Calculated properties

With SevenNet-l3i5 (machine-learned potential), we obtain for monoclinic manganese nickel vanadium oxide MnNiV₂O₇ [C2] (remark: not the ground state) a G_VRH of 33.40 GPa and an isotropic Young's modulus in the Voigt–Reuss–Hill (VRH) scheme of 90.75 GPa.
With PBEsol, we obtain for trigonal magnesium zinc telluride MgZnTe₂ [P3m1] a CBM effective mass of 0.13 m0.
Calculations on In4TeSe2S [Cm] with MACE-MPA-0 (machine-learned potential) yield a V/N of 30.4 Å^3/atom.
Calculations on tetragonal HfZrC₂O₈ [I4̄m2] (at 6 GPa) with HSE06@PBE yield a computed band gap E_g of 6.60 eV.
With PBEsol, we obtain for Ti2Mo3Ni [P3m1] a V/N of 14.9 Å^3/atom.
With PBEsol, we obtain for monoclinic In₂Ga₂NAs₃ [Pm] (+1% biaxial strain in the (100) plane) a strain energy of 1.838 meV/atom and a mean in-plane stress σ_∥ (positive = tensile) of 1.388 GPa.
Measurements on unstrained SnSe2 (P-3m1) find a = 3.807, c = 6.128 Å (diffraction). Measurements on unstrained SnSe2 (trigonal, P-3m1) find a density of 6.01 g/cm³. With PBE+D3(BJ), we obtain for 1T-SnSe₂ (+2% biaxial strain in the (0001) plane) a unit-cell edge length a of 3.911 Å, a cell parameter along the c axis of 5.849 Å, a crystallographic density D_x of 5.928 g/cm³, a ⟨d_NN⟩ of 2.748 Å, a minimum first-shell distance around Se of 2.748 Å and a maximum first-shell Se–neighbour separation r_max of 2.748 Å.
With PBE, we obtain for rhombohedral silver bismuth selenide Ag₃BiSe₃ [R3c] a computed minimum direct band gap of 1.108 eV.
With PBE+U, we obtain for monoclinic nickel zinc tantalum oxide NiZn₂Ta₂O₈ [C2/c] a V/N of 11.5 Å^3/atom.
Calculations on SnSi4Ge5 [I-4] (+1.6% uniaxial strain along [001], other dimensions held) with PBEsol yield a hole effective mass (harmonic mean over directions) of 0.108 m0, a strain energy of 2.167 meV/atom and a uniaxial stress (tension positive) of 1.972 GPa.
When Fe3Al (Fm-3m) at ambient pressure is measured, the saturation moment per atom is 1.3 μB. With WC, we obtain for cubic Fe₃Al intermetallic [Fm3̄m] (at 10 GPa) a total magnetic moment per atom of 1.33 μ_B/atom.
With PBE+U, we obtain for rhombohedral cobalt niobium oxide Co₃Nb₄O₁₃ [R3m] a V/N of 15.3 Å^3/atom.